DFT results

Crystal  Space group  Case  Method  Remark  Bulk modulus [GPa]  experimental value
Pd3Fe  Pmmn, orthorhombic  -  MEAM (force field)  -  171  Pd3Fe (atomically ordered cubic (Cu3Au type), Pm-3m): bulk modulus 188 GPa (single crystal, high-pressure single-crystal neutron diffraction)
Cr3Mn3Bi2  P-6m2  -  MACE-MPA-0 (machine-learned potential)  -  60  -
Sr2RuNbO6  P4/mmm  -  MACE-MPA-0 (machine-learned potential)  -  153  -
AuNiPdSn  P3m1, trigonal  -  PET-OMat-S (machine-learned potential)  -  98  -
TiCrN2  P2/m, monoclinic  -  MACE-MPA-0 (machine-learned potential)  -  221  -
Mg2CdZnS4  P3m1, trigonal  in the Mg2CdZnSe4 lattice  PET-OMAD-S+D3(BJ) (machine-learned potential)  -  35  -
IrNiSi  Amm2, orthorhombic  -  MACE-MPA-0 (machine-learned potential)  -  211  -
delta-TiN  -  -  PBE  -  278  bulk modulus 282 GPa (powder, radial X-ray diffraction in a diamond-anvil cell at 54.7 degrees)
Ag5CuIn2  Pmm2, orthorhombic  -  PET-MAD-S 1.6 (machine-learned potential)  -  82  -
Ga3P2As  P3m1, trigonal  in the In3P2As lattice  PBE  -  18  -
K4AgAuP2  Cm, monoclinic  -  PET-MAD-S 1.6 (machine-learned potential)  -  25  -
pyrite-type SiAs2  -  -  PET-OMAD-S (machine-learned potential)  -  86  -
Sc3BSn  Pm-3m  -  LDA  -  93  -
TaFe6Si6  P6/mmm  -  PET-OMat-S (machine-learned potential)  not the ground state  183  -
Sn2SSe  R-3m, rhombohedral  -  PBEsol  -  59  -
K3Sr  Pm-3m, cubic  -  PBEsol  -  5  -
Ta2MoLi  Fm-3m  -  PBEsol  -  173  -
Ag4PdAuSn2  Pm, monoclinic  -  SevenNet-l3i5 (machine-learned potential)  -  93  -
CoCu2Sn  Pmmn, orthorhombic  -  PET-OMat-S (machine-learned potential)  -  130  -
W2CuNiAl8  P4/mmm, tetragonal  -  SevenNet-l3i5 (machine-learned potential)  -  114  -
B1 InN  -  in the ScN lattice  CHGNet 0.3.0 (machine-learned potential)  -  330  unstrained InN (Fm-3m): bulk modulus 170 GPa
YScAlN3  P3m1  -  PET-MAD-S 1.6 (machine-learned potential)  -  189  -
YAg4In  F-43m, cubic  -  PET-OMat-S (machine-learned potential)  -  78  -
Cd3Zn2S3Se2  Cm, monoclinic  -  Stillinger-Weber (force field)  -  68  -
MoWO4  Pc, monoclinic  -  SevenNet-l3i5 (machine-learned potential)  doubtful: it relaxed to a cell whose proportions differ from the given one's by over 8%  214  -
TaMoIr3Co3  Amm2  -  MACE-MPA-0 (machine-learned potential)  -  288  -
ZrSi3O8  Cmmm  -  LDA  -  278  -
InAlSb2  P-4m2  -  PBEsol  -  48  -
Ru2PtNi  P4/mmm  -  RPBE  -  255  -
θ-Al2O3  C2/m, monoclinic  -  CHGNet 0.3.0 (machine-learned potential)  -  165  Al2O3 (phase not stated): bulk modulus 257 GPa (ceramic, high purity)
Sc2InN3  P-3m1, trigonal  -  PBE  -  187  -
ZrCrN2  P4/mmm, tetragonal  -  PBE  -  226  -